We ran DFT (LDA) on a (001)-oriented surface of ZrTiO4 in C2/m (t_film = 7.2 Å) and found that its computed bandgap is 2.8 eV. In the lab, bulk ZrTiO4 (alloy, Pbcn) shows a band gap of 3.65 eV (diffuse reflectance at room temperature).
When a (100)-oriented surface of LaPt2GeSi in P4/nmm (t_film = 4.4 Å) is calculated with DFT-PBEsol, the computed bandgap is 0.0 eV.
When ZnSc2N2F2 in F-43m is calculated with AM05, the computed bandgap is 0.4 eV.
When a (100)-oriented surface of marcasite-type RuP2 in Pnnm (t_film = 12.8 Å) is calculated with DFT-PBEsol, the computed bandgap is 0.0 eV. In the lab, bulk RuP2 (Pnnm) shows an optical gap of 1.0 eV (298 K, approximate, sintered sample, diffuse reflectance).
We ran GFN1-xTB (tight binding) on B2NP in P3m1 and found that its computed bandgap is 1.2 eV.
When a (0001)-oriented surface of corundum-type In2O3 (t_film = 4.8 Å) is calculated with PBE+D3(BJ), the computed bandgap is 1.3 eV. Experimentally, bulk In2O3 (corundum (α), R-3c) has an optical gap of 3.7 eV.
When the (010) surface of CrVP2 in Imm2 (4.7 Å film) is calculated with DFT-PBE (remark: doubtful), the computed bandgap is 0.0 eV.
When Hf2TiSnO8 in P2 is calculated with DFT-PBE, the computed bandgap is 3.1 eV.